Calculated properties

WC run on Mg4ZnGa (P4/mmm, No. 123) (remark: doubtful) finished: density of states within about 0.2 eV of the Fermi level = 0.337 states/eV per atom
PET-OMat-S (machine-learned potential) run on Fe2Co (Fd-3m, No. 227) finished: formation energy = 0.20 eV/atom
LDA (VWN) run on BaIrTe (P-6m2, No. 187) finished: calculated band gap = 0.00 eV
hybrid DFT (HSE06) run on Ba2AuCuP2 (P-6m2) finished: volume = 24.7 Å³/atom
DFT (r2SCAN) run on L12 Pt3Ga (Pm-3m) finished: formation energy = -0.46 eV/atom; vs lab value: formation enthalpy -165 kJ/mol (powder, direct synthesis calorimetry at 1373 K)
hybrid DFT (HSE06) run on Fr2NaInF6 (Fm-3m, No. 225) finished: volume = 18.8 Å³/atom
hybrid DFT (HSE06) run on Ga2AlN3 (Imm2, No. 44), +1% isotropic strain within the (001) plane finished: calculated smallest direct gap = 3.730 eV; vs lab value: Ga2AlN3 (alloy, P63mc): band gap 4.09 eV (film, photoluminescence peak)
DFT (PBEsol) run on Ga5P3As2 (R3m) (remark: without LO-TO splitting) finished: highest zone-center phonon frequency = 373 cm-1
evGW0@r2SCAN run on Sr2AsI (R-3m, No. 166), -1.5% strain applied along the [1-100] axis finished: calculated smallest direct gap = 2.755 eV
hybrid DFT (HSE06) run on La2Au4ZnGaIn2 (C222) finished: density of states within about 0.2 eV of the Fermi level = 0.486 states/eV per atom
DFT (PBEsol) run on Na2YSbTe4 (P2/m) finished: hole mass (harmonic mean over directions) = 0.295 m_e, shear modulus (Hill average) = 18.24 GPa, Young's modulus (Hill average) = 45.83 GPa, Poisson's ratio (Hill average) = 0.257, longitudinal speed of sound in a polycrystal = 3.284 km/s
OFR2 run on CaSnTe2 (P4/mmm) finished: volume = 31.4 Å³/atom
DFT (r2SCAN) run on Al2Ga2P3As (P3m1, No. 156) finished: formation energy = -0.59 eV/atom
DFT (PBEsol) run on Li12SbAs3 (Pm-3m, No. 221) finished: longitudinal speed of sound in a polycrystal = 5.225 km/s, transverse speed of sound in a polycrystal = 3.291 km/s, elastic Debye temperature = 439.1 K
hybrid DFT (HSE06) run on InAl3AsSb3 (R3m), on the lattice of InAl3PSb3 finished: calculated band gap = 1.16 eV
DFT (r2SCAN) run on Zn2Y2Cu2As3P (Cm, No. 8), +2% isotropic strain within the (001) plane finished: energy relative to the unstrained cell = 6.123 meV/atom, mean in-plane stress, positive in tension = 2.592 GPa
hybrid DFT (HSE06) run on Ag2Rh3Zn (P4/mmm), on the lattice of Ag2Cu3Zn finished: calculated band gap = 0.00 eV
DFT (r2SCAN) run on BAl3P3Sb (P3m1, No. 156) finished: density of states within about 0.2 eV of the Fermi level = 0.132 states/eV per atom
DFT (PBEsol) run on NbVCl6 (I4/mmm) (remark: not the ground state) finished: calculated band gap = 0.00 eV
DFT (r2SCAN) run on NaAgZnSnS4 (I-4, No. 82) finished: calculated band gap = 1.33 eV
HISS run on TiNbMo4 (P-3m1) finished: volume = 15.7 Å³/atom
PET-OMat-S (machine-learned potential) run on ZrNbSi2As2 (P4mm, No. 99) (remark: without LO-TO splitting) finished: highest zone-center phonon frequency = 343 cm-1
MACE-MPA-0 (machine-learned potential) run on Ni6Ge2Si (P-62m, No. 189) finished: volume = 11.6 Å³/atom
r2SCAN+D3(BJ) run on Sc3Se2Te2 (C2/m) finished: density of states within about 0.2 eV of the Fermi level = 0.391 states/eV per atom